Computed values

## CdZnSSe (P3m1)
PBE results
calculated energy gap: 0.8 eV
observed: Cd0.5Zn0.5S0.5Se0.5 (wurtzite, P63mc): band gap 2.45 eV (film, 300 K, optical transmission)